HSE06@PBE gives ordered CdS0.125Se0.125Te0.75 [Pmm2, No. 25] a calculated largest energy gap near the Fermi level of 1.118 eV and a calculated HOMO-LUMO energy gap ΔEHL of 1.118 eV.
GGA-PBE predicts that the (110) MnSb4 surface [C2/m, No. 12] (11.8 Å film) has a specific surface energy of 0.67 J/m2.
GGA-PBEsol gives the (001) pyrite-type NiS2 surface (11.0 Å film) a work function φ of 4.99 eV.
r2SCAN meta-GGA predicts that KLiTaNbO6 [R3] has a cell volume per atom of 12.4 A^3/atom.
PW91 gives Ag2In3 [P-3m1] a N(E) within ~0.2 eV of EF of 0.397 states/eV per atom.
PET-OMAD-S (machine-learned potential) gives KH [Fm-3m] a compression modulus of 14 GPa. When it is measured, the bulk modulus is 15.6 GPa (powder, high-pressure X-ray diffraction).
GGA-PBEsol gives the (010) marcasite-type RuTe2 surface [Pnnm, No. 58] (9.6 Å film) a specific surface energy of 1.17 J/m2.
GGA-PBE gives the (010) Ga2AlAs3 surface [Imm2, No. 44] (18.3 Å film) an ionisation energy of 5.08 eV.
DFT-LDA predicts that the (10-10) surface of InGaN2 [R-3m] (3.7 Å film) has a work function φ of 5.63 eV.
GGA-PBE predicts that the (001) bcc Fe surface (8.5 Å film) has a net spin moment of 2.64 Bohr magnetons per atom.
PBE+D3(BJ) gives zinc blende GaP [F-43m, No. 216] a cell volume per atom of 20.7 A^3/atom. As measured, it has a volume of 20.24 Å³/atom (diffraction).
HSEsol gives the (11-20) surface of InGa4As4Sb [R3m] (8.3 Å film) an ionisation energy of 5.26 eV.
DFT-LDA gives InGaO3 [R-3, No. 148] a cell volume per atom of 10.9 A^3/atom. Experimentally, InGaO3 (P63/mmc) has a volume of 11.42 Å³/atom (diffraction).
GGA-PBEsol predicts that ordered Zn0.75Cd0.25S0.5Se0.25Te0.25 [Cm, No. 8] has a calculated bandgap energy of 0.39 eV.
GGA-PBEsol predicts that a 2D slab of Hf2ZrSe4S2 has an ionisation energy of 5.63 eV.
PBE+D3 predicts that ordered In0.8Al0.2P0.6Sb0.2As0.2 [Pm, No. 6] (remark: doubtful: it includes the strain energy of another functional's geometry) has a ΔE_mix vs. R3m In4AlP3As2 and R3m In4AlP3Sb2 of 3.347 meV per atom.
BLYP gives Ir3In [Pm-3m, No. 221] a N(E) within ~0.4 eV of EF of 1.001 states/eV per atom.
GGA-PBE predicts that the (101) PdNi2 surface [I4/mmm, No. 139] (12.9 Å film) has a mean NN distance of 2.472 Å, a slab thickness between the outermost nuclei of 11.50 Å and a smallest interatomic separation of 2.383 Å.
HSE06 hybrid DFT predicts that the (001) diamond cubic Si surface (6.8 Å film, hydrogen-capped) has a calculated direct gap Eg,dir of 2.443 eV. In the lab, bulk Si (Fd-3m) shows a smallest direct gap of 3.48 eV.
GGA-PBEsol gives a (11-20) surface slab of CdSnSb2 (about 7 Å thick (on the ordered crystal's own axes), with P for the outermost Sb) (remark: doubtful: the k-mesh, or the interpolation on it, may be too coarse) a N(E) within ~0.2 eV of EF of 0.483 states/eV per atom.
rev-vdW-DF2 predicts that I incorporated on the Te sublattice (I_Te) (site 1 of 2) in ordered AlTe0.5Se0.5 [P3m1, No. 156] (1 in 8) (remark: doubtful: the moment doesn't fit the electron count, so bands are partly filled on this k-mesh) has a total magnetic moment per cell of 0.778 Bohr magnetons and a max. atomic spin moment ms of 0.041 Bohr magnetons.
PET-OMat-S+D3(BJ) (machine-learned potential) predicts that a 2D slab of CaBiS2F [P4/nmm, No. 129] (1 layer) has an energy of cleavage of 0.67 J/m2.
HSE06@PBE predicts that a 2D slab of SnPtS4 [P2/m, No. 10] (1 layer) has an electron affinity of 4.63 eV.
HSE06@PBE gives the (11-20) surface of NaTaN2 [R-3m] (9.3 Å film) a calculated direct gap Eg,dir of 2.618 eV.
r²SCAN0 predicts that N incorporated on the O sublattice (N_O) in LiCrO2 [C2/m, No. 12] (1 in 16) has a calculated HOMO-LUMO energy gap ΔEHL of 3.043 eV, a total magnetic moment per cell of 1 Bohr magnetons and a max. atomic spin moment ms of 2.477 Bohr magnetons.
vdW-DF gives CoNi2 [P-3m1, No. 164] a N(E) within ~0.2 eV of EF of 1.173 states/eV per atom, a mean Fermi velocity ⟨vF⟩ of 3.117 10⁵ m/s, a spin polarization near the Fermi level of -73.98 % and a max. atomic spin moment ms of 1.654 Bohr magnetons.
r2SCAN meta-GGA gives As incorporated on the Si sublattice (As_Si) (site 2 of 5) in CSi5 [P3m1, No. 156] (1 in 20) (remark: doubtful: it includes the strain energy of another functional's geometry) a substitution energy of 0.17 eV.
GGA-PBE predicts that Al2In2P2AsSb [Pmm2] has a compression modulus of 59 GPa.
r2SCAN meta-GGA predicts that a neutral Ge antisite on the Si site (Ge_Si) (site 1 of 2) in ordered Si0.75Ge0.25O2 [C2, No. 5] (24-atom cell) has an average outward movement of the atoms coordinating the defect site of 0.119 Å and a maximum host-atom displacement Δr_max of 0.156 Å.
DFT-LDA gives the (100) surface of Ga2Te5 [I4/m] (11.8 Å film) an electron affinity of 4.68 eV.
GGA-PBEsol predicts that CoAgAl2 [P4/mmm] has a lattice parameter a of 2.849 Å, a c of 6.696 Å, a crystallographic density Dx of 6.744 g/cm^3, a mean NN distance of 2.539 Å and a smallest interatomic separation of 2.449 Å.
MACE-MPA-0 (machine-learned potential) predicts that Sb substituting for Si (next to 3 Co and 6 Ti) in Ti3Co3GeSi2 [P-6] (1 in 6) has a substitution energy of 1.49 eV.